Computed values

Calculations on zinc-blende InAs with HSEsol yield a highest zone-center phonon frequency with LO-TO splitting of 242 cm-1 and a zone-center LO phonon frequency of 242 cm-1. Measurements on it find a zone-centre LO phonon of 30.2 meV (300 K).
Calculations on Co2Al5 (P63/mmc, #194) with r2SCAN yield a volume of 13.4 Å^3/atom. Measurements on it find a volume of 13.67 Å³/atom (diffraction).
Calculations on PdSe (P42/mbc, #135) with revPBE+D3 yield a lattice parameter along the a axis of 11.586 angstrom and a unit-cell edge length c of 6.951 angstrom. As measured, it has a = 11.565, c = 6.998 Å (153 K, diffraction).
With SCAN, we obtain for Ba2V4Te3O18 (C2/c) a volume of 15.1 Å^3/atom. Experiment gives it a volume of 15.09 Å³/atom (293 K, diffraction).
With HSEsol, we obtain for cubic SrTiO3 (Pm-3m, #221) (remark: the highest of several) a zone-center LO phonon frequency of 805 cm-1.
With vdW-DF2, we obtain for defect chalcopyrite HgGa2S4 (I-4) a lattice parameter along the a axis of 5.783 angstrom and a unit-cell edge length c of 10.595 angstrom. Experimentally, it has a = 5.507, c = 10.23 Å (tetragonal).
With HSE06 with spin-orbit coupling, we obtain for Cs2ZnGe3Se8 (P212121) (on the r2SCAN+rVV10 structure) a calculated band gap of 2.26 eV. In the lab, it shows a band gap of 2.31 eV (orthorhombic).
With LAK, we obtain for cubic perovskite KNbO3 an incompressibility of 191 GPa. As measured, KNbO3 (Amm2) has a bulk modulus of 142 GPa (high-pressure X-ray diffraction).
With HSE06+D3, we obtain for orthorhombic HoCoO3 (remark: 4f levels left out) a calculated smallest direct band-gap energy E_g,dir of 3.28 eV.
Calculations on antifluorite Rb2O with LDA yield a volume of 23.2 Å^3/atom. When it is measured, the volume is 25.52 Å³/atom (diffraction).
With HSE06+D3, we obtain for NdPt2 (Fd-3m, #227) a lattice parameter along the a axis of 7.620 angstrom. Measurements on NdPt2 (Fd-3m) find a = 7.694 Å (C15 Cu2Mg type).
With r2SCAN+rVV10, we obtain for MgIn2S4 (Imma, #74) an incompressibility of 77 GPa.
Calculations on Pd2ZrIn (Fm-3m) with r2SCAN yield an enthalpy of formation of -0.75 eV/atom.
With HSE06 with spin-orbit coupling, we obtain for K4Nb2S11 (Pca21, #29) (r2SCAN+rVV10 optimized structure) a calculated band gap of 2.28 eV.
Calculations on alpha-Ca with r2SCAN+D3 yield an elastic constant C33 of 23.0 GPa, an elastic constant C44 of 16.6 GPa and an elastic constant C66 of 16.6 GPa. Measurements on it find a C44 of 16.3 GPa (inelastic neutron scattering).
With revPBE, we obtain for Na2WO4 (Fd-3m, #227) a calculated smallest direct band-gap energy E_g,dir of 4.98 eV.
Calculations on BaGa2Si2O8 (C2/c, #15) with LDA yield an enthalpy of formation of -2.85 eV/atom.
Calculations on Li3NiCoMnO6 (C2) with rVV10 yield a volume of 8.6 Å^3/atom.
Calculations on RhGe (Pnma) with r2SCAN0 yield a lattice parameter along the a axis of 5.640 angstrom, a length of lattice vector b of 3.221 angstrom and a unit-cell edge length c of 6.432 angstrom. Experiment gives it a = 5.7, b = 3.25, c = 6.48 Å (diffraction, on the paper's own axes).
With r2SCAN+rVV10, we obtain for PbCuAsS3 (Pmn21, #31) a static relative permittivity of 19.6. As measured, PbCuAsS3 (Pmn21) has a static permittivity of 40 (seligmannite, 295 K, at 2 GHz).
With r2SCAN+rVV10, we obtain for EuIr2Si2 (I4/mmm, #139) a cohesion energy of 6.50 eV/atom.
With PBE, we obtain for Sr(OH)2 (Pnma) a volume of 12.1 Å^3/atom.
With r2SCANh, we obtain for filled skutterudite CeFe4P12 an enthalpy of formation of -0.51 eV/atom.
Calculations on alpha-Bi2O2(SeO3) (Aem2, #39) with r2SCAN yield an electronic dielectric constant of 4.66.